{"formula": "TaRhCu", "sg": "Cmcm, #63", "xc": "r2SCAN", "atomic volume [Å³/atom]": 15}
{"formula": "zinc-blende cadmium monosulfide", "xc": "r2SCAN", "atomic volume [Å³/atom]": 25, "experiment": "volume 24.81 Å³/atom (diffraction)"}
{"formula": "LiCa3OsO6", "sg": "R-3c, #167", "xc": "HSE06", "calculated band gap E_g [eV]": 2.7}
{"formula": "PtGaSbS6", "sg": "P21/m, #11", "case": "spin-restricted", "xc": "r²SCAN+rVV10", "calculated smallest valence-to-conduction band separation at the same k-point [eV]": 0.79}
{"formula": "CuAl2O4", "sg": "P42/mcm", "xc": "r²SCAN+U", "atomic volume [Å³/atom]": 12, "experiment": "CuAl2O4 (Fd-3m): volume 9.40 Å³/atom (diffraction)"}
{"formula": "MoNi4P", "sg": "P21/m, #11", "xc": "r2SCAN", "theoretical density [g/cm^3]": 8.85, "E_compound − E_competing phases [meV/atom]": 56, "atomisation energy per atom [eV atom⁻¹]": 4.86, "electronic density of states at the Fermi level N(E_F) [per eV per atom]": 1.08}
{"formula": "Sc2GaB2", "sg": "Pmmm, #47", "xc": "r2SCAN", "remark": "the magnetic order is undecided", "magnetic moment per atom [μB per atom]": 0.0}
{"formula": "KTlBiF6", "sg": "Cmmm", "case": "(111) surface", "xc": "r2SCAN", "surface energy σ [J m-2]": 0.3}
{"formula": "WFeSi", "sg": "Pnma, #62", "xc": "r2SCAN", "magnetic moment per atom [μB per atom]": 0.0}
{"formula": "SrCuScF6", "sg": "P321, #150", "xc": "r2SCAN", "magnetic moment per atom [μB per atom]": 0.0}
{"formula": "Y5Co22Al3", "sg": "Cmmm, #65", "xc": "r2SCAN", "largest local moment [Bohr magnetons]": 1.88, "magnetization [T]": 0.00, "magnitude of the spin polarisation of the Fermi-level density of states [%]": 0.00, "energetic preference for ferromagnetism over the lowest-lying alternative ordering [meV per magnetic atom]": -9}
{"formula": "LiCr2N3", "sg": "Imm2, #44", "xc": "PBEsol", "theoretical density [g/cm^3]": 4.05, "E_compound − E_competing phases [meV/atom]": 125, "electronic density of states at the Fermi level N(E_F) [per eV per atom]": 0.42}